Calculations on AgCuCoF6 (P42nm) with DFT-r2SCAN yield a largest spin moment on one atom of 2.940 μB.

With PET-OMat-S (machine-learned potential), we obtain for HfPtNi2Si4 (Pm) (remark: without LO-TO splitting) a top optical phonon of 412 cm⁻¹.

With DFT-PBEsol, we obtain for TiSi3C4 (P-4m2) ([001] axis strained uniaxially by +2.4%) a volume of 11.1 Å³ per atom.

Calculations on V2RuFe (P4/mmm) with LAK (remark: doubtful) yield a density of states within about 0.2 eV of the Fermi level of 0.935 states/eV per atom, a spin polarisation near the Fermi level of 7.62 % and a largest spin moment on one atom of 2.313 μB.

Calculations on GaAlP2 (P3m1) ([11-20] axis strained uniaxially by -1%) with DFT-PBEsol yield a lowest optical phonon at the zone centre (negative if imaginary) of 86.04 cm⁻¹, a mean electronic relative permittivity of 9.432 and a long-wavelength refractive index (mean over directions) of 3.071.

Calculations on In2GaAlO6 (Cm) with rSCAN yield a computed band gap of 2.39 eV.

Calculations on Cs2NaAlH6 (Fm-3m) with SevenNet-l3i5 (machine-learned potential) yield an energy of formation of -0.21 eV per atom.

With SevenNet-l3i5 (machine-learned potential), we obtain for CaGa2Al2 (C2/m) a volume of 21.0 Å³ per atom. As measured, CaGa2Al2 (I4/mmm) has a volume of 20.16 Å³/atom (diffraction).